Cs1 Mo1 Nb1 O6 in Ima2 by r²SCAN → ε_inf 4.62, lowest Γ-point optical vibrational wavenumber 44 cm⁻¹, top of the phonon spectrum at Γ with the LO–TO correction applied 954 cm⁻¹, average frequency of the IR-active modes 102 cm⁻¹
Ag1 Mg2 Pd1 in Fm-3m by GGA-PBE → cell volume per atom 17 Å^3/atom
uranyl metavanadate in Pban by r²SCAN+rVV10 → cell volume per atom 13 Å^3/atom [observed: UV2O8 (Pnma): volume 15.90 Å³/atom (diffraction)]
H1 Rh1 Sc1 in P4/mmm by r²SCAN → total magnetic moment per atom 0.0 μ_B/atom
ZrPO3N in C2/m by r²SCAN+D4 → enthalpy of formation -2.6 eV per atom
Ga2 Ge3 In1 Li3 Pd3 in Pbam by r²SCAN → enthalpy of formation -0.4 eV per atom
As1 Na1 Se2 in C2/c by r²SCAN → decomposition energy ΔE_d (compound minus competing phases) 13 meV/atom
Y2SbI2 in P-3m1 by r²SCAN+rVV10 → total magnetic moment per atom 0.0 μ_B/atom